Calculated properties

r2SCAN+rVV10 predicts that Al2Si2O5(OH)4 [Cc] has a bulk modulus of 56 GPa. In experiments on Al2Si2O5(OH)4 (P1), the bulk modulus is 66.39 GPa (powder, synchrotron X-ray diffraction in a diamond anvil cell to 3 GPa).

DFT (r2SCAN) gives Zn$_6$Au$_4$La [P$\bar{6}$m2] a bulk modulus of 105 GPa.

DFT (r2SCAN) predicts that Cu$_3$Pt$_4$Cr [I4/mmm] has a bulk modulus of 210 GPa.

DFT (r2SCAN) predicts that Y2ScAgO [P4/mmm] has a bulk modulus of 91 GPa.

DFT (r2SCAN) predicts that ScHfCo2 [Fm-3m] has a bulk modulus of 132 GPa.

DFT (r2SCAN) gives InTi$_5$Sb$_2$ [I4/mcm] a bulk modulus of 121 GPa.

DFT (r2SCAN) gives actinium oxychloride [P4/nmm] a bulk modulus of 71 GPa.

DFT (r2SCAN) gives Al$_2$CoLa$_5$ [Pbam] a bulk modulus of 40 GPa.

r2SCAN+U predicts that VMgF$_4$ [Cmmm] has a bulk modulus of 106 GPa.

r2SCAN+rVV10 predicts that PbGeS3 [P21/c] has a bulk modulus of 27 GPa.

DFT (r2SCAN) predicts that La2ScIn3 [P4/mmm] has a bulk modulus of 56 GPa.

r2SCAN+rVV10 gives CaBa$_2$P$_2$ [P2$_1$/c] a bulk modulus of 36 GPa.